Computed values

O5SnW (space group Cc) by MS2 => volume 12.0 A^3/atom
Co5Fe2Pd3 (space group P3m1) by WC => magnetization M 1.42 μ_B/atom
FeNi3B4 (space group Pm) by PBEsol => cell length a 3.905 Å, b-axis lattice constant 2.965 Å, lattice parameter c 5.661 Å, density 7.337 g/cc, average nearest-neighbor distance 1.935 Å, lattice parameter β (conventional cell) 108.1 deg
Li2NbO6Ta (space group R-3), -1.5% (11-20) biaxial strain by PET-MAD-S 1.6 (machine-learned potential) => volume 10.3 A^3/atom
GeO6SiTi (space group P2), [001] axis strained uniaxially by -2.4% by r2SCAN => CBM effective mass 3.43 m₀
bismuth telluroiodide (BiTeI) (space group P63mc) by rVV10 (remark: without LO-TO splitting) => maximum zone-center phonon frequency (no LO-TO splitting) 147 1/cm; vs lab value: BiTeI (trigonal layered ambient-pressure phase, P3m1): highest zone-centre phonon 150 cm⁻¹ (single crystal, polarised Raman spectroscopy)
PbZrO3 (space group P4mm) by HSE06 => calculated direct gap E_g,dir 3.745 eV
L12 TaIr3 (space group Pm-3m) by LDA => volume 14.3 A^3/atom; vs lab value: volume 14.67 Å³/atom (diffraction)
zinc-blende aluminum phosphide by GW (G0W0 from PBE) => calculated direct gap E_g,dir 4.215 eV; vs lab value: smallest direct gap 3.63 eV (zincblende, at zone centre, extrapolated to 0 K)
Rb4Se4Zr (space group P-43m), same cell size and shape as Rb4TiSe4 by PBEsol => average nearest-neighbor distance 2.925 Å, average distance from the Zr site to its 4 nearest neighbors 2.519 Å
Bi2Ni3Sn2 (space group Cm), [100] axis strained uniaxially by +1% by PBE => cell length a 12.81 Å, b-axis lattice constant 4.128 Å, lattice parameter c 5.456 Å, density 9.843 g/cc, average nearest-neighbor distance 2.649 Å, smallest first-neighbour distance of nickel 2.562 Å
GeTa2Te (space group Imm2), -3% (010) biaxial strain by TPSS => average DOS within approximately ±0.2 eV of the Fermi level 0.238 states/eV per atom, Fermi-surface average of v_F 3.495 10⁵ m/s
Ga3PAs2 (space group Cm) by PBE => density 4.755 g/cc, average nearest-neighbor distance 2.426 Å, cell length a 6.935 Å, b-axis lattice constant 12.01 Å, lattice parameter c 6.936 Å, lattice parameter β (conventional cell) 109.4 deg
Al2InScSe6 (space group Cm) by LDA => CBM effective mass 0.56 m₀
AsIn3Sb2 (space group Imm2) by vdW-DF-C09 => calculated band gap E_g 0.00 eV
AsBrCaCd (space group Pmm2), at 1 gigapascals by PBE => CBM effective mass 0.25 m₀
HgTe2Zn (space group P-4m2) by PBE (remark: doubtful: the gap is so narrow that the bands may be crossed or inverted) => calculated direct gap E_g,dir 0.044 eV
GeSi (space group R3m) by HSEsol => calculated direct gap E_g,dir 1.424 eV
N2ScTi (space group Pmmn), [010] axis strained uniaxially by +1% by PBE => cell length a 3.075 Å, b-axis lattice constant 4.426 Å, lattice parameter c 6.186 Å, density 4.768 g/cc, average nearest-neighbor distance 2.151 Å, smallest first-neighbour distance of scandium 2.209 Å
Ba2O6SnZr (space group P4/mmm), +2.4% (001) biaxial strain by r2SCAN => calculated direct gap E_g,dir 2.771 eV; vs lab value: unstrained BaZr0.5Sn0.5O3 (alloy, Pm-3m): band gap 4.2 eV (UV-vis diffuse reflectance at room temperature)
BiFeO3 (space group P4mm) by PW91 => magnetization M 0.00 μ_B/atom; vs lab value: BiFeO3 (perovskite): saturation moment per atom 0.01 μB (in a saturating field, 5 K, weak ferromagnetism of canted antiferromagnet, epitaxial film, SQUID magnetometry)
SiYb (space group Cmcm), +2% (100) biaxial strain by PBE => mean in-plane stress (negative in compression) 2.145 GPa
Ba2Bi2O5 (space group P21/c), +2.4% (001) biaxial strain by PBE => calculated direct gap E_g,dir 2.056 eV
C6Si5Sn (space group P3m1) by HSE06@PBE => calculated band gap E_g 1.74 eV
CN2Nb2Ta (space group Imm2) by MACE-MPA-0 (machine-learned potential) => volume 11.3 A^3/atom
nickel stannate (NiSnO3) (space group R-3) by CHGNet 0.3.0 (machine-learned potential) => volume 11.5 A^3/atom
O6Pb2TiZr (space group P4/mmm) by MACE-MPA-0 (machine-learned potential) => volume 13.8 A^3/atom
BST50 (BaSrTi2O6) (space group Fm-3m) by PBEsol => G_VRH 117.3 GPa, polycrystalline Young's modulus (Hill) 290.1 GPa, elastic constant C11 333.9 GPa, elastic constant C12 107.7 GPa, elastic constant C44 120.2 GPa
FeGa13 (space group C2/m) by PET-OMat-S (machine-learned potential) => volume 18.2 A^3/atom
GeNiPtSi (space group Pmn21), +2.4% (100) biaxial strain by PW91 (remark: doubtful: the k-mesh, or the interpolation on it, may be too coarse) => average DOS within approximately ±0.2 eV of the Fermi level 0.327 states/eV per atom
NiPdPt2Si4 (space group Pm), shear strain of +3.6% between the [100] and [010] directions by BLYP => calculated band gap E_g 0.00 eV
As3BiGa4 (space group Pmm2), +0.75% (001) biaxial strain by LAK => average DOS within approximately ±0.2 eV of the Fermi level 0.005 states/eV per atom